Calculated properties

1. KAgF3 (Pm-3m): r2SCAN meta-GGA average volume per atom 16.1 Å3/atom; vs expt.: KAgF3 (Cmmm): volume 16.10 Å³/atom (diffraction)
2. BaCaCu (P21/m): r2SCAN meta-GGA average volume per atom 37.9 Å3/atom
3. Cs2FeCl5 (P4/mmm, tetragonal): r2SCAN+rVV10 average volume per atom 32.2 Å3/atom
4. BaTe3 (P-42_1m, tetragonal): r2SCAN meta-GGA average volume per atom 36.2 Å3/atom